According to hybrid DFT (HSE06), nickel chromite (space group I4$_{1}$md, No. 109) has a calculated band gap of 3.76 eV. In experiments on NiCr2O4 (spinel, Fd-3m), the optical gap is 1.8 eV (ceramic, 298 K, direct-transition plot, UV-Vis absorption).

According to DFT-PBEsol, a (012) slab of Mo$_{2}$Nb$_{3}$Ti$_{4}$ (space group P-1, No. 2) has a work function of 4.35 eV.

At the DFT (r2SCAN) level, a (104) slab of HgLa$_{2}$O$_{2}$S$_{2}$ (space group P4$_{2}$/nmc, No. 137) shows a surface energy of 0.47 J/m2.

According to DFT (r2SCAN), LiMg15 (space group P-6m2) has an energy of formation of -0.01 eV/atom.

According to hybrid DFT (HSE06), HfTe$_{3}$Tl$_{2}$ (space group P2$_{1}$/m, No. 11) has a calculated least direct gap of 0.65 eV, a calculated band gap with spin-orbit coupling of 0.43 eV, a density of 7.76 g/cm³ and an energy above competing phases of -8 meV/atom.

At the r2SCAN+U level, neodymium manganite (space group Pnma, No. 62) shows a density of 6.80 g/cm³ and an energy above competing phases of -59 meV/atom.

At the DFT (r2SCAN) level, Ca$_{2}$CoO$_{7}$Si$_{2}$ (space group P-42$_{1}$m, No. 113) shows a largest atomic moment of 2.44 μB, a magnetisation of 0.00 T and a lead of parallel spins over the best other order of -6 meV per magnetic atom. In the lab, Ca2CoO7Si2 (P-421m) shows an ordered moment of 3.1 μB (melilite (averaged tetragonal structure), single crystal, for Co, 2 K, single-crystal neutron diffraction).

At the DFT (r2SCAN) level, Ag$_{3}$CsS$_{2}$ (space group C2/m, No. 12) shows a calculated least direct gap of 0.77 eV.

At the r2SCAN, against HSE06's band edges level, a palladium atom occupying an indium lattice site in GaIn$_{3}$P$_{4}$ (space group P-43m, No. 215) shows a defect's donor level, below the conduction-band bottom of 1.46 eV, a defect's acceptor level, above the valence-band top of 0.64 eV and a defect's deepest level, from the nearer band edge of 0.64 eV.

According to DFT (r2SCAN), Pd$_{2}$SrZn$_{3}$ (space group Cmcm, No. 63) has a bulk modulus of 78 GPa.

According to r2SCAN+rVV10, AlCuHg$_{2}$S$_{4}$ (space group I-4, No. 82) has an energy of formation of -0.59 eV/atom.

According to DFT (r2SCAN), Al$_{3}$FeLu$_{2}$ (space group R-3m, No. 166) has a root-mean-square Fermi velocity of 4.42 10⁵ m/s, a plasma frequency along a of 4.22 eV, a plasma frequency along b of 4.22 eV and a plasma frequency along c of 4.57 eV.

According to the study of adsorption in HSE06 (starting from r2SCAN+rVV10's structures), a (010) slab of CdCu$_{2}$S$_{3}$SeSn (space group Cm, No. 8) has an adsorption energy of H by HSE06 of 0.45 eV.

According to r2SCAN+rVV10, a (10-13) slab of AgErSn (space group P6$_{3}$mc, No. 186) has a surface energy of 1.41 J/m2.

At the optB86b-vdW level, hexagonal GST-147 shows a density of 6.38 g/cm³ and an energy above competing phases of 0 meV/atom. In the lab, it shows a density of 6.503 g/cm³ (trigonal, calculated from lattice parameters).

According to DFT (r2SCAN), the (11-26) surface of Dy3Mn2Co7 (space group R-3m) has a work function of 3.53 eV.

According to hybrid DFT (HSE06), Al$_{2}$S$_{5}$SeZn$_{3}$ (space group R3, No. 146) has a calculated least direct gap of 3.48 eV and a calculated band gap with spin-orbit coupling of 3.41 eV.

At the PET-MAD level, the (001) surface of BaCu3O4 (space group Cmmm) shows an adsorption energy of whole H2 by a learned potential, which relaxed the structures of -0.11 eV.

At the r2SCAN+rVV10 level, Al$_{2}$Mg$_{3}$Se$_{6}$ (space group R-3m, No. 166) shows an energy of formation of -1.25 eV/atom.

According to hybrid DFT (HSE06), Sr3Zr2O7 (space group I4/mmm) has a calculated band gap of 4.75 eV.

According to RPBE, a (021) slab of N$_{4}$YZr$_{3}$ (space group Cmmm, No. 65) (remark: on (021), O next to Y, H to N and Y) has a barrier to splitting adsorbed H2O in RPBE of 0.12 eV and a transition-state energy for splitting H2O in RPBE of -0.32 eV.

At the hybrid DFT (HSE06) level, Ba3ScBi3 (space group Cmce) shows a calculated band gap of 1.24 eV.

At the the study of doping limits (r2SCAN+rVV10, against HSE06's band edges) level, CdIn$_{4}$SSb$_{4}$ (space group Cm, No. 8) shows a p-type doping limit above the valence-band top of -0.06 eV and a n-type doping limit below the conduction-band bottom of -0.296 eV.

At the DFT (r2SCAN) level, a (111) slab of L12 Ga$_{3}$Sc (remark: on (111), O next to Sc, H to Ga and Sc) shows a barrier to splitting adsorbed H2O in r2SCAN of 0.84 eV, a barrier to splitting gaseous H2O in r2SCAN of 0.11 eV, an energy of H2O's fragments side by side in r2SCAN of -0.63 eV and a transition-state energy for splitting H2O in r2SCAN of 0.11 eV.

At the DD-RSH-CAM level, high-temperature clinoenstatite (MgSiO3) (space group C2/c) shows a calculated excess of the least direct gap over the band gap by DD-RSH-CAM of 0.15 eV.

According to DFT (r2SCAN), Sc6F (space group P-31m) (no spin) has a volume of 21.5 Å³/atom.

According to hybrid DFT (HSE06), As$_{7}$In$_{8}$P (space group F-43m, No. 216) has a calculated band gap with spin-orbit coupling of 0.34 eV, a density of 5.44 g/cm³ and an energy above competing phases of 3 meV/atom.

At the DFT (r2SCAN) level, N$_{3}$TiZr$_{2}$ (space group Immm, No. 71) shows a shear modulus of 161 GPa and a Young's modulus of 402 GPa.

At the DFT (r2SCAN) level, Fe$_{3}$GaNi$_{4}$ (space group P4/mmm, No. 123) shows a net moment of 1.40 μB/atom.

At the r2SCAN+rVV10 level, a neutral Si vacancy in tetragonal SiS2 (space group I-42d) (Si-rich) shows a defect formation energy of 4.81 eV.

According to DFT (r2SCAN), cubic boron arsenide (space group F-43m, No. 216) has an elongation of the equilibrium shape of 1, a flatness of the equilibrium shape of 1, a mean surface energy of the equilibrium shape of 1.607 J/m², a formation energy of a 5 nm particle of 0.069 eV per atom and a sphericity of the equilibrium shape of 0.95.

According to the study of a defect (r2SCAN, against HSE06's band edges), a cadmium atom occupying a tin lattice site in In$_{2}$P$_{4}$SnZn (space group I-42m, No. 121) has a defect's formation energy in mid-gap, under the growth that favours it of 1.07 eV.